DFT results

1. AuRuC2O6 in R-3: DFT (r2SCAN) calculated band gap E_g 0.00 eV
2. Zr2HfC3 in I4/mmm, with the lattice vectors of Zr2TaC3: DFT (r2SCAN) calculated band gap E_g 0.00 eV
3. WSSe in P-3m1: DFT-LDA calculated band gap E_g 0.64 eV [measured: WSSe (P3m1): optical gap 1.9 eV (film, 1 layer, 0 K, photoluminescence)]
4. Sr2ZrHfO6 in P4mm: HSE06@PBE calculated band gap E_g 5.39 eV
5. cubic perovskite strontium titanate, +2.4% [110] uniaxial strain, lateral dimensions fixed: DFT (PBEsol) calculated band gap E_g 1.71 eV [measured: unstrained SrTiO3 (cubic perovskite, Pm-3m): band gap 3.3 eV (indirect, approximate)]
6. Mg2TiGeO6 in R3, -0.8% [0001] uniaxial strain: SCAN calculated band gap E_g 3.72 eV
7. cubic zirconia in Fm-3m: DFT-LDA calculated band gap E_g 3.26 eV [measured: band gap 5.8 eV (cubic fluorite, indirect)]
8. high quartz (silica), -3% (10-10) biaxial strain: HSE06@PBE calculated band gap E_g 7.43 eV [measured: unstrained SiO2 (phase not stated): band gap 9.0 eV (indirect)]